First-principles data

We ran HSE06@PBE on triclinic Mg5 O8 Zn3 (P-1, no. 2) and found that its calculated maximum bandgap in the neighbourhood of the Fermi energy is 4.143 eV and its calculated highest occupied to lowest unoccupied eigenvalue gap is 4.143 eV.
We ran HSE06+D3(BJ) on substitutional Sb on the Ge site in orthorhombic Ge2 Li1 N3 (Cmc21, no. 36) (1 in every 12 substituted) and found that its calculated maximum bandgap in the neighbourhood of the Fermi energy is 2.263 eV, its calculated highest occupied to lowest unoccupied eigenvalue gap is 0.917 eV, its net spin magnetization integrated over the cell is 0.996 μ_B and its largest local magnetic moment (spin contribution) is 0.229 μ_B. As measured, undoped Ge2 Li1 N3 (Cmc21) has a band gap of 4.16 eV.
When Cl substituting for S in LiScS2 (R-3m) (1 in 14) is calculated with r2SCAN meta-GGA, the calculated maximum bandgap in the neighbourhood of the Fermi energy is 2.120 eV and the calculated highest occupied to lowest unoccupied eigenvalue gap is 0.000 eV.
We ran HSE06@PBE on tetragonal rutile SnO2 (ε_biaxial = +3%, strain plane (001)) and found that its calculated maximum bandgap in the neighbourhood of the Fermi energy is 2.695 eV and its calculated highest occupied to lowest unoccupied eigenvalue gap is 2.695 eV. Experimentally, SnO2 (P42/mnm) has a band gap of 3.7 eV (n-type).
We ran DFT (PBEsol) on Si substituting for Sb in Al2PSb (P-4m2) (1 in 8) and found that its calculated maximum bandgap in the neighbourhood of the Fermi energy is 0.326 eV and its calculated highest occupied to lowest unoccupied eigenvalue gap is 0.000 eV.
When a neutral O vacancy (2-fold site) in monoclinic O3 Si1 Zn1 (C2/m, no. 12) (30 atoms per supercell) is calculated with PBE0@PBE, the calculated maximum bandgap in the neighbourhood of the Fermi energy is 4.752 eV and the calculated highest occupied to lowest unoccupied eigenvalue gap is 4.752 eV.
When substitutional P on the Se site (site 1 of 3) in trigonal S2 Se3 Te1 Zn6 (P3m1, no. 156) (1 in every 9 substituted) is calculated with DFT (PBEsol) (remark: doubtful), the calculated maximum bandgap in the neighbourhood of the Fermi energy is 0.700 eV.
When substitutional Sb on the Ge site (4-fold site) in rhombohedral Ge1 N4 Si2 (R3m, no. 160) (1 in every 4 substituted) is calculated with LAK, the calculated maximum bandgap in the neighbourhood of the Fermi energy is 2.810 eV and the calculated highest occupied to lowest unoccupied eigenvalue gap is 0.000 eV.
When CrSe2 (P63/mmc) (under +1% of biaxial strain in the (0001) plane) is calculated with HSE06 hybrid DFT, the calculated maximum bandgap in the neighbourhood of the Fermi energy is 0.961 eV and the calculated highest occupied to lowest unoccupied eigenvalue gap is 0.961 eV. Experiment gives CrSe2 (1H (trigonal prismatic) monolayer, P63/mmc) a band gap of 0.75 eV (monolayer, film, nanostructure, scanning tunneling spectroscopy).
When substitutional S on the Se site in hexagonal Mo1 Se1 Te1 (P63mc, no. 186) (1 in every 8 substituted) is calculated with HSE06@PBE, the calculated maximum bandgap in the neighbourhood of the Fermi energy is 0.933 eV and the calculated highest occupied to lowest unoccupied eigenvalue gap is 0.933 eV.
We ran HSE06 hybrid DFT on trigonal Ga3 In1 Te4 (P3m1, no. 156) and found that its calculated maximum bandgap in the neighbourhood of the Fermi energy is 0.812 eV and its calculated highest occupied to lowest unoccupied eigenvalue gap is 0.812 eV.
When monoclinic O6 Pb2 Ti1 Zr1 (Cm, no. 8) is calculated with r2SCAN+rVV10, the calculated maximum bandgap in the neighbourhood of the Fermi energy is 3.125 eV and the calculated highest occupied to lowest unoccupied eigenvalue gap is 3.125 eV.
When substitutional Au on the Hg site in trigonal Be1 Cd1 Hg1 Se3 (P3m1, no. 156) (1 in every 4 substituted) is calculated with r2SCANh (remark: doubtful: a missing or small moment may come from starting with too little spin, or none), the calculated maximum bandgap in the neighbourhood of the Fermi energy is 0.749 eV, the net spin magnetization integrated over the cell is 0.000 μ_B and the largest local magnetic moment (spin contribution) is 0.000 μ_B.
We ran HSE06@PBE on zinc-blende InP and found that its calculated maximum bandgap in the neighbourhood of the Fermi energy is 1.067 eV and its calculated highest occupied to lowest unoccupied eigenvalue gap is 1.067 eV. In experiments on it, the band gap is 1.35 eV (cubic (-43m)).
We ran HSE06@PBE on a neutral Ge vacancy in scheelite ZrGeO4 (24 atoms per supercell) (remark: doubtful) and found that its calculated maximum bandgap in the neighbourhood of the Fermi energy is 3.435 eV, its net spin magnetization integrated over the cell is 4 μ_B and its largest local magnetic moment (spin contribution) is 0.427 μ_B.
When monoclinic Ge2 N8 Si3 Sn1 (C2, no. 5) is calculated with DFT-LDA, the calculated maximum bandgap in the neighbourhood of the Fermi energy is 2.321 eV and the calculated highest occupied to lowest unoccupied eigenvalue gap is 2.321 eV.